MACE-MPA-0 (machine-learned potential) gives Mg5SSeTe3 (No. 160) a lowest optical phonon at the zone centre (negative if imaginary) of 26.47 cm⁻¹.

Stillinger-Weber (force field) gives zinc-blende GaN (F-43m) (+2% biaxial strain in the (110) plane) a volume of 12 Å³ per atom. Experiment gives unstrained GaN (P63mc) a volume of 11.52 Å³/atom (diffraction).